compound & symmetry & case & theory & remark & result & lab value \\
\hline
cubic WO$_3$ & - & $\mathrm{Re_{W}}$ center, 11.1% Re doping & PBE0 & doubtful: the cells may differ in a second way, such as a distortion that only some of them made, so their differences needn't come from the stated change & theoretical widest gap in the density of states around E$_F$ 1.793 eV & undoped WO3 (P21/c): band gap 2.68 eV (bulk) \\
orthorhombic YSi & Cmcm, no. 63 & - & r²SCAN & - & bulk modulus B 89 GPa & - \\
monoclinic LuScGe$_2$ & Pm, no. 6 & - & PET-OMat-S (machine-learned potential) & - & VRH shear modulus G 53.65 GPa; E$_{VRH}$ 133.0 GPa; mixing energy relative to ScGe and LuGe in the Cmcm structure 11.97 meV per atom; polycrystalline Poisson's ratio ν (Hill average) 0.239; polycrystalline longitudinal elastic wave velocity v$_l$ 4.596 km s⁻¹; S-wave velocity of the polycrystalline material 2.690 km s⁻¹ & - \\
triclinic MnAsSe$_2$S$_2$ & P-1, no. 2 & - & rev-vdW-DF2 & - & atomic volume 20.4 Å^3/atom & - \\
rhombohedral Ti$_2$Ta$_2$Ru$_3$Cu & R3m, no. 160 & neutral $\mathrm{Ta_{Ru}}$ center (site 2 of 3), supercell size: 32 atoms & r2SCAN+D3(BJ)-ATM & - & DOS near E$_F$ (about ±0.4 eV) 0.532 states/eV per atom & - \\
SrRh2Bi2 & P21/m & (010) surface, 9.5 Å film & rev-vdW-DF2 & - & workfunction 4.01 eV & - \\
TaMoO4 & I41md & - & PET-OMat-S (machine-learned potential) & doubtful: it relaxed to a cell whose proportions differ from the given one's by over 8%; without LO-TO splitting & top zone-centre optical mode 797 cm^-1 & - \\
monoclinic MgGaAlSe$_2$Te$_2$ & C2, no. 5 & - & PET-MAD-S 1.6 (machine-learned potential) & - & VRH shear modulus G 18.98 GPa; E$_{VRH}$ 47.95 GPa; polycrystalline Poisson's ratio ν (Hill average) 0.263; polycrystalline longitudinal elastic wave velocity v$_l$ 3.679 km s⁻¹; S-wave velocity of the polycrystalline material 2.085 km s⁻¹; Debye temperature (elastic) 224.6 K & - \\
orthorhombic Ti$_2$TaW$_3$N$_6$ & Pmm2, no. 25 & neutral $\mathrm{V_{N}}$ center (next to 2 Ti and 4 W), vs. pure elements, 24 atoms/cell & GGA-PBEsol & - & E$_f$ 3.62 eV & - \\
high-temperature Ru$_2$Ge$_3$ & - & $\mathrm{Tc_{Ru}}$ center (site 1 of 3), on 1 of 16 sublattice sites & GGA-PBEsol & - & energy of substitution 0.89 eV & - \\
(001)-oriented monoclinic Cr$_2$Rh$_3$Pt$_4$ surface & C2/m, no. 12 & thickness t = 15.3 Å & r2SCAN+rVV10 & not the ground state; doubtful & DOS near E$_F$ (about ±0.2 eV) 1.101 states/eV per atom; spin polarization near the Fermi level 35.02 %; highest spin moment of any atom 3.210 Bohr magnetons & - \\
TiCuAu8 & C2/m & - & SG4 & - & DOS near E$_F$ (about ±0.4 eV) 0.453 states/eV per atom & - \\
orthorhombic BaMgLaBiO$_5$ & Imm2, no. 44 & - & r²SCAN & - & average electron effective mass 1.12 m₀ & - \\
chalcopyrite CuGaTe$_2$ & - & $\mathrm{Pd_{Ga}}$ center, on 1 of 10 sublattice sites & r²SCAN & - & length of lattice vector a 5.992 angstrom; cell parameter along the c axis 12.11 angstrom; average of the 4 shortest interatomic distances from the doping site 2.617 angstrom; atomic volume change ΔΩ/Ω$_0$ -0.526 % & - \\
(010)-oriented orthorhombic Mn$_3$Fe$_2$Co surface & Cmm2, no. 35 & thickness t = 5.9 Å & r²SCAN & - & net magnetic moment μ 3.28 μB/atom & - \\
monoclinic CsRbIn$_2$Br$_4$ & C2, no. 5 & - & r²SCAN & - & avg. distance from Cs to its 6 NNs 3.557 angstrom; avg. distance from Rb to its 6 NNs 3.519 angstrom & - \\
orthorhombic ordered Ni$_2$Ge$_{0.75}$Si$_{0.25}$ & Imm2, no. 44 & neutral $\mathrm{V_{Ni}}$ center (site 2 of 5), supercell size: 36 atoms & optB86b-vdW & - & DOS near E$_F$ (about ±0.4 eV) 0.549 states/eV per atom & - \\
(0001)-oriented hexagonal Pd$_3$Ni surface & P6$_3$/mmc, no. 194 & thickness t = 8.8 Å & r²SCAN & - & net magnetic moment μ 0.53 μB/atom & - \\
orthorhombic Sc$_2$LiAlGa & Pmc2$_1$, no. 26 & - & HSE12s & - & theoretical bandgap 0.00 eV & - \\
hexagonal Ta$_4$Nb$_3$ & P6/mmm, no. 191 & - & OFR2 & - & formation energy from the elements 0.14 eV atom⁻¹ & - \\
orthorhombic Ti$_6$CO$_2$ & Pnnm, no. 58 & - & GGA-PBEsol & - & min. optical phonon freq. at Γ (imag. as negative) 94.77 cm^-1 & - \\
tetragonal Y$_8$CuSe$_7$ & I4/mmm, no. 139 & $\mathrm{S_{Se}}$ center (site 2 of 2), on 1 of 14 sublattice sites & r2SCAN+SOC & - & DOS near E$_F$ (about ±0.4 eV) 0.427 states/eV per atom & - \\
Mg2HfGeO6 & R3 & - & r²SCAN & - & mixing energy relative to MgGeO$_3$ and MgHfO$_3$ in the R-3 structure 30.83 meV per atom & - \\
monoclinic Hf$_2$Sn$_3$Se$_{10}$ & C2/m, no. 12 & - & rVV10 & - & mean interlayer distance 6.062 angstrom & - \\
Ba2AuN2 & C2/c & - & PET-OMat-S (machine-learned potential) & - & min. optical phonon freq. at Γ (imag. as negative) 36.75 cm^-1 & - \\
monoclinic Bi$_2$TeSe$_2$ & Cm, no. 8 & - & SevenNet-0+D3(BJ) (machine-learned potential) & - & atomic volume 30.2 Å^3/atom & Bi2TeSe2 (R-3m): volume 29.43 Å³/atom (diffraction) \\
tetragonal Ga$_2$AlP$_3$ & I-4m2, no. 119 & - & LDA & - & theoretical bandgap 1.46 eV & - \\
tetragonal YbMn$_2$Ge$_2$ & I4/mmm, no. 139 & - & optB86b-vdW & doubtful: it includes the strain energy of another functional's geometry & formation energy from the elements -0.38 eV atom⁻¹ & - \\
monoclinic Sr$_2$GaSbP & P2$_1$/m, no. 11 & - & r²SCAN & - & formation energy from the elements -0.98 eV atom⁻¹ & - \\
(110)-oriented tetragonal TaMn$_4$Al$_3$ surface & P4/mmm, no. 123 & thickness t = 8.5 Å & HSE & - & net magnetic moment μ 1.65 μB/atom & - \\
cubic Mg$_2$NiAg & Fm-3m, no. 225 & $\mathrm{Au_{Ag}}$ center, on 1 of 8 sublattice sites & optB88-vdW & - & DOS near E$_F$ (about ±0.4 eV) 0.430 states/eV per atom & - \\
orthorhombic Li$_2$GeS$_3$ & Imm2, no. 44 & - & DD-RSH-CAM & - & theoretical bandgap 3.06 eV & - \\